Calculated properties

| formula | symmetry | system | method | result | observed |
|---|---|---|---|---|---|
| trirutile-type Li2MoF6 | - | - | DFT-PBEsol | density ρ 3.721 g/cc; avg. NN distance r_NN 1.969 Å; length of lattice vector a 4.659 Å; unit-cell edge length c 9.204 Å; average distance from the Mo site to its 6 nearest neighbors 1.961 Å | a = 4.686, c = 9.191 Å (diffraction) |
| AlB2-type ScB2 | #191 | - | DFT (r2SCAN) | density ρ 3.649 g/cc; avg. NN distance r_NN 2.056 Å; length of lattice vector a 3.146 Å; unit-cell edge length c 3.534 Å; average distance from the Sc site to its 12 nearest neighbors 2.534 Å | density 3.667 g/cm³ (X-ray density), a = 3.146, c = 3.518 Å (hexagonal) |
| HfZrN | Pmn21 | - | DFT-PBEsol | density ρ 10.22 g/cc; avg. NN distance r_NN 2.226 Å; length of lattice vector a 3.245 Å; lattice constant b 5.388 Å; unit-cell edge length c 5.274 Å; average distance from the Zr site to its 3 nearest neighbors 2.258 Å | - |
| GaBAs2 | #216 | - | DFT-PBEsol | density ρ 5.294 g/cc; avg. NN distance r_NN 2.197 Å; length of lattice vector a 10.50 Å; average distance from the B site to its 4 nearest neighbors 2.185 Å | - |
| Sr2HfSnO6 | #225 | - | DFT (r2SCAN) | density ρ 6.925 g/cc; avg. NN distance r_NN 2.210 Å; length of lattice vector a 8.170 Å; average distance from the Hf site to its 6 nearest neighbors 2.045 Å | - |
| MgCuO2 | Amm2 | - | DFT-PBE | density ρ 5.190 g/cc; avg. NN distance r_NN 2.109 Å; length of lattice vector a 4.243 Å; lattice constant b 4.244 Å; unit-cell edge length c 12.78 Å; average distance from the Cu site to its 6 nearest neighbors 2.130 Å | - |
| Rb2ZnCoCl6 | #164 | - | DFT (r2SCAN) | density ρ 3.316 g/cc; avg. NN distance r_NN 2.652 Å; length of lattice vector a 7.023 Å; unit-cell edge length c 5.954 Å; average distance from the Co site to its 6 nearest neighbors 2.435 Å | - |
| vacancy-ordered double perovskite Cs2PdBr6 | #225 | - | DFT-PBEsol | density ρ 4.787 g/cc; avg. NN distance r_NN 2.756 Å; length of lattice vector a 10.57 Å; d_avg (Br site to first-shell neighbours) 2.474 Å | a = 10.64 Å (K2PtCl6 type) |
| PbHgS2 | R3m | - | PBE+D3(BJ) | density ρ 8.384 g/cc; avg. NN distance r_NN 2.807 Å; length of lattice vector a 3.965 Å; unit-cell edge length c 20.59 Å; average distance from the S site to its 3 nearest neighbors 2.770 Å | - |
| Pb5C3Ge2 | R3m | - | DFT-PBE | density ρ 8.437 g/cc; avg. NN distance r_NN 2.493 Å; length of lattice vector a 3.761 Å; unit-cell edge length c 58.69 Å; d_avg (Pb site to first-shell neighbours) 2.849 Å | - |
| PbHgSSe | #123 | - | DFT-PBEsol | density ρ 8.863 g/cc; avg. NN distance r_NN 2.873 Å; length of lattice vector a 4.062 Å; unit-cell edge length c 5.890 Å; average distance from the Hg site to its 6 nearest neighbors 2.897 Å | - |
| Pb2HfRuO6 | #225 | +0.75% [110] uniaxial strain | DFT-PBEsol | density ρ 10.13 g/cc; avg. NN distance r_NN 2.144 Å; distance from ruthenium to the closest atom in its first coordination shell 1.961 Å; first-shell Ru bond distance (max.) 1.966 Å; mean ε_trans -0.250 % | - |